Simulation summary

formula & symmetry & case & observed & theory & remark & result \\
\hline
Cd$_{7}$S$_{6}$Te & No. 166 & - & - & PET-MAD-S 1.6 (machine-learned potential) & without LO-TO splitting & highest zone-center phonon frequency 283 cm-1 \\
TiMoN$_{2}$ & No. 194 & - & - & r2SCAN & - & density of states within about 0.2 eV of the Fermi level 0.424 states/eV per atom \\
C$_{18}$H$_{12}$CuS$_{12}$ & No. 2 & under biaxial strain of -0.75% in the (010) plane & - & r2SCAN+rVV10 & - & density of states within about 0.4 eV of the Fermi level 0.135 states/eV per atom; energy relative to the unstrained cell 0.181 meV/atom; mean in-plane stress, positive in tension -0.299 GPa \\
NbOBr2I & C2 & - & - & rev-vdW-DF2 & - & calculated band gap 1.21 eV \\
YCu$_{2}$BiO$_{2}$Se$_{2}$ & No. 35 & external pressure of 15 GPa & - & r2SCAN & - & lattice constant a 5.359 Å; lattice constant b 16.04 Å; lattice constant c 8.272 Å; density 8.619 g/cm³; mean distance to the nearest neighbour 2.321 Å; shortest distance from Y to its first shell of neighbours 2.223 Å \\
VAl4 & I4/m & - & - & BLYP & - & density of states within about 0.2 eV of the Fermi level 0.586 states/eV per atom \\
Ti8Co6PdPt & P2/m & - & - & SevenNet-l3i5 (machine-learned potential) & - & formation energy -0.50 eV/atom \\
FeCo$_{3}$Al$_{4}$ & No. 123 & - & - & OFR2 & - & net magnetic moment 0.03 μB/atom \\
K2CdSiSe4 & I-42m & - & - & PET-MAD-S 1.6 (machine-learned potential) & - & lowest optical phonon at the zone centre (negative if imaginary) 42.62 cm⁻¹ \\
Fe$_{2}$In & No. 164 & - & - & r2SCAN & - & longitudinal speed of sound in a polycrystal 4.885 km/s; transverse speed of sound in a polycrystal 2.539 km/s; elastic Debye temperature 345.4 K \\
copper aluminum sulfide & No. 115 & - & CuAlS2 (I-42d): volume 18.57 Å³/atom (diffraction) & r2SCAN & - & volume 18.3 Å³/atom \\
Sr2RuFeO6 & C2/m & +0.5% uniaxial strain along [100] & - & HSE06 & - & net magnetic moment 0.80 μB/atom \\
CaSiP$_{2}$O$_{8}$ & No. 15 & ε_[001] = -3.6%, uniaxial & - & r2SCAN & - & longest distance from P to its first shell of neighbours 1.552 Å; mean transverse strain 0.665 % \\
Ni$_{5}$Si & No. 189 & - & - & r2SCAN & - & density of states within about 0.2 eV of the Fermi level 1.194 states/eV per atom \\
LaRuZn$_{4}$ & No. 216 & - & - & HSE06 & - & density of states within about 0.2 eV of the Fermi level 0.395 states/eV per atom; shear modulus (Hill average) 40.46 GPa; Young's modulus (Hill average) 106.8 GPa; elastic constant C11 154.5 GPa; elastic constant C12 71.30 GPa; elastic constant C44 39.71 GPa \\
MnIr$_{3}$Al$_{2}$ & No. 164 & AFM ↑↑↓↓ & - & N12 & - & net magnetic moment 0.00 μB/atom \\
CdIrLi$_{2}$ & No. 139 & - & - & PBEsol & doubtful & density of states within about 0.2 eV of the Fermi level 0.399 states/eV per atom; mean Fermi velocity 5.524 10⁵ m/s \\
Ag$_{3}$NO$_{4}$ & No. 215 & - & - & AM05 & - & Poisson's ratio (Hill average) 0.461; longitudinal speed of sound in a polycrystal 3.997 km/s; transverse speed of sound in a polycrystal 1.072 km/s; elastic Debye temperature 155.1 K \\
PbZnTe$_{2}$ & No. 160 & (0001) in-plane biaxial strain of +2%, no out-of-plane cell relaxation & - & LDA & - & calculated band gap 0.65 eV \\
USb2 & P4/nmm & - & - & PET-OMat-S (machine-learned potential) & not the ground state & energy relative to the Pnma structure -33.48 meV/atom \\
ordered TiS$_{0.5}$Se$_{0.5}$Te & No. 160 & - & - & PBEsol+SOC & - & density of states within about 0.2 eV of the Fermi level 0.488 states/eV per atom \\
PbCd$_{3}$SeTe$_{3}$ & No. 25 & - & - & HSE06 & doubtful & hole mass (harmonic mean over directions) 0.889 m_e \\
Ca$_{2}$Co$_{3}$As$_{4}$ & No. 99 & - & - & mBEEF & - & density of states within about 0.2 eV of the Fermi level 0.442 states/eV per atom; spin polarisation near the Fermi level 1.09 %; largest spin moment on one atom 0.667 μB \\
GaBAs$_{2}$ & No. 160 & - & - & HSE06 & doubtful: it includes the strain energy of another functional's geometry & formation energy -0.07 eV/atom \\
BaAl2ZrO6 & R-3 & - & - & HSE06 & - & calculated band gap 5.56 eV \\
NiAg$_{2}$Sn$_{3}$ & No. 156 & - & - & r2SCAN & - & density 8.265 g/cm³; mean distance to the nearest neighbour 2.766 Å; lattice constant a 3.350 Å; lattice constant c 13.04 Å; mean distance from the Sn site to its first shell of neighbours 3.144 Å \\
C$_{4}$H$_{16}$Cl$_{6}$N$_{2}$Pt & No. 71 & ε_[100] = -1.6%, uniaxial & - & r2SCAN+D3(BJ) & - & lattice constant a 6.842 Å; lattice constant b 10.02 Å; lattice constant c 11.12 Å; density 2.179 g/cm³; mean distance to the nearest neighbour 1.374 Å; shortest distance from Pt to its first shell of neighbours 2.332 Å \\
Mg$_{6}$TiSe$_{8}$ & No. 225 & - & - & HSE06 & - & formation energy -1.36 eV/atom \\
Mn$_{3}$FeCo$_{2}$Ni$_{6}$ & No. 25 & under biaxial strain of -1% in the (001) plane & - & MEAM (force field) & - & energy relative to the unstrained cell 2.262 meV/atom; mean in-plane stress, positive in tension -3.188 GPa \\
TaZrSe$_{2}$ & No. 194 & - & - & HSE06 & - & volume 21.5 Å³/atom \\
TiRuPt$_{2}$Si$_{5}$ & No. 156 & - & - & PET-OMat-S (machine-learned potential) & - & shear modulus (Hill average) 33.74 GPa; Young's modulus (Hill average) 94.46 GPa; elastic constant C11 203.4 GPa; elastic constant C12 120.0 GPa; elastic constant C13 141.0 GPa; elastic constant C33 204.3 GPa \\
RbNiO$_{6}$I & No. 149 & external pressure of 6 GPa & - & PBEsol & doubtful: two programs disagree under PBEsol & median energy of the optical transitions 3.771 eV \\